Calculated properties

At the HSE06 level, NbW$_{3}$Mo$_{6}$ (P2$_{1}$/m) shows a calculated E$_{g}$ of 0.00 eV.
According to SCAN, CsRbPdH$_{4}$ (I$\bar{4}$m2) has a calculated E$_{g}$ of 2.81 eV.
According to HSEsol, the (100) surface of BaAg2GaGe (P4/nmm) (4.5 Å film) has a calculated E$_{g}$ of 0.00 eV.
At the LC-ωPBE level, Cd$_{3}$HgS$_{3}$Te (P1) shows a calculated E$_{g}$ of 5.59 eV.
According to HSE06, a (10$\bar{1}$1) surface slab of CoNi$_{2}$Al$_{2}$ (about 9 Å thick (on the ordered crystal's own axes), with In for the outermost Al) has a calculated E$_{g}$ of 0.00 eV.
As measured, Ag (Fm-3m) has a band gap of 0 eV (a metal, no gap). According to HSE06, bcc Ag has a calculated E$_{g}$ of 0.00 eV.
According to HSE03, the (11-20) surface of Pt3Ni (R-3m) (4.1 Å film) has a calculated E$_{g}$ of 0.00 eV.
At the HSE12 level, Mg$_{4}$In$_{3}$Ga (P4/mmm) shows a calculated E$_{g}$ of 0.00 eV.
At the HSE03 level, a 2D sheet of PdSe$_{6}$I$_{2}$ (P$\bar{1}$) (3 layers) shows a calculated E$_{g}$ of 1.59 eV.
At the r2SCAN+rVV10 level, the (001) surface of Ru5Ir6Co (Immm) (5.7 Å film) (remark: doubtful) shows a calculated E$_{g}$ of 0.00 eV.
According to PBEsol+DMFT, Ni$_{5}$AsTe$_{2}$ (Fmmm) has a calculated E$_{g}$ of 0.00 eV.
At the HSE06 level, Rb2ZrBr3Cl3 (Fmm2) shows a calculated E$_{g}$ of 4.07 eV.
According to HSEsol, the (10-10) surface of NiWP2 (P63/mmc) (14.4 Å film) has a calculated E$_{g}$ of 0.00 eV.
At the HSE06 level, K$_{2}$PbGe$_{2}$Se$_{4}$ (C2/m) shows a calculated E$_{g}$ of 1.23 eV.
At the HSE06 level, a (101) film of Nb5Ga3 (about 11 Å thick, with Ta for the outermost Nb) shows a calculated E$_{g}$ of 0.00 eV.
According to LDA, CdClI (P2$_{1}$/m) has a calculated E$_{g}$ of 2.16 eV.
At the HISS level, the (010) FeCo$_{5}$Al$_{6}$ surface (Cmmm) (6.0 Å film) shows a calculated E$_{g}$ of 0.00 eV.
At the HISS level, a (11$\bar{2}$0) surface slab of Ni$_{2}$Ga$_{2}$Al (about 8 Å thick (on the ordered crystal's own axes), with Sn for the outermost Al) shows a calculated E$_{g}$ of 0.00 eV.
At the HSE06 level, Ca$_{3}$InGa (Cmcm) shows a calculated E$_{g}$ of 0.00 eV.
At the LDA level, the (100) Cd$_{3}$Zn$_{3}$S$_{4}$Se$_{2}$ surface (C2) (6.0 Å film) shows a calculated E$_{g}$ of 1.86 eV.
According to HSE06, Zn$_{2}$Sn$_{2}$AsP$_{2}$Sb (P1) has a calculated E$_{g}$ of 0.89 eV.
According to r²SCAN, a sheet of ZrSnS2Te2 (Pm) (2 layers) has a calculated E$_{g}$ of 0.00 eV.
According to GW (G₀W₀@r2SCAN), Mg$_{8}$SiSn$_{3}$ (Pm$\bar{3}$m) has a calculated E$_{g}$ of 0.36 eV.
In the lab, bulk ZrO2 (phase not stated) shows a band gap of 5.8 eV. At the HISS+SOC level, the (010) ZrO$_{2}$ surface (C2/m) (10.4 Å film) shows a calculated E$_{g}$ of 5.65 eV.
According to HSE06, Y$_{10}$CdAg (I4/mmm) has a calculated E$_{g}$ of 0.00 eV.
According to optB88-vdW, a (110) film of Rh5Ni (about 8 Å thick ({100} on the underlying cubic axes)) has a calculated E$_{g}$ of 0.00 eV.
As measured, InP (phase not stated) has a band gap of 1.35 eV (p-type layer). According to TPSS, B1 InP has a calculated E$_{g}$ of 0.00 eV.
At the r2SCAN0 level, SrSiBi2O8 (P-3) shows a calculated E$_{g}$ of 2.44 eV.
Measurements on bulk Cu2CdGeS4 (orthorhombic wurtzite-like, Pmn21) find a band gap of 2.05 eV (quoted from earlier experiment). According to HSE12s, the (100) stannite Cu$_{2}$CdGeS$_{4}$ surface (13.6 Å film) has a calculated E$_{g}$ of 1.59 eV.
At the LDA level, the (010) CsSnF$_{3}$ surface (Pnma) (6.8 Å film) shows a calculated E$_{g}$ of 2.58 eV.
According to HSEsol, the (10$\bar{1}$0) MgY$_{4}$Zn$_{2}$Al surface (R$\bar{3}$m) (4.4 Å film) has a calculated E$_{g}$ of 0.00 eV.
When bulk VO2 (phase not stated) is measured, the band gap is 0.67 eV (semiconducting state, below transition). At the HSE06 level, the (101) rutile VO$_{2}$ surface (P4$_{2}$/mnm) (4.8 Å film) (remark: doubtful: the cells may be in different spin or electronic states, so their differences needn't come from the stated change) shows a calculated E$_{g}$ of 1.46 eV.